{"formula": "ordered Ge0.7Si0.3", "sg": "No. 160", "case": "neutral Si antisite on the Ge site (site 5 of 7), 30-atom cell", "xc": "HSE06@PBE", "calculated width of the largest electronic gap close to E_F [eV]": 1.002, "calculated occupied-unoccupied gap [eV]": 1.002}
{"formula": "NiPdSi2(110) surface", "sg": "No. 25", "case": "4.6 Å film", "xc": "GGA-PBEsol", "work function [eV]": 4.92}
{"formula": "CdSiNSb", "sg": "P3m1", "xc": "SevenNet-0 (machine-learned potential)", "cell volume per atom [Å^3/atom]": 21.0}
{"formula": "GaInS3(11-20) surface", "sg": "No. 161", "case": "6.4 Å film", "xc": "PBEsol+D3", "ionization potential [eV]": 6.07}
{"formula": "antiferrodistortive strontium titanate(100) surface", "case": "11.1 Å film", "xc": "PBE+U", "ionization potential [eV]": 5.90, "measured": "SrTiO3 (cubic perovskite, Pm-3m): ionisation energy 7.5 eV ((001) face, photoelectron spectroscopy)"}
{"formula": "NbZrSi2(11-20) surface", "sg": "No. 166", "case": "7.4 Å film", "xc": "GGA-PBE", "mean nearest-neighbour distance [Å]": 2.543, "film thickness (nucleus to nucleus) [Å]": 6.021, "closest atom–atom distance [Å]": 2.438}
{"formula": "MoVN2", "sg": "No. 194", "case": "neutral N-site vacancy, 32-atom cell", "xc": "DFT-LDA", "average outward movement of the atoms coordinating the defect site [Å]": 0.035, "largest atomic shift in the host crystal [Å]": 0.070}
{"formula": "ordered Sn0.5Ge0.25Si0.25", "sg": "No. 156", "xc": "PET-OMAD-S (machine-learned potential)", "Voigt–Reuss–Hill shear modulus [GPa]": 19.79, "modulus of elasticity (Hill average) [GPa]": 52.56, "c11 [GPa]": 73.50, "c12 [GPa]": 36.12, "c13 [GPa]": 35.26, "c33 [GPa]": 103.5}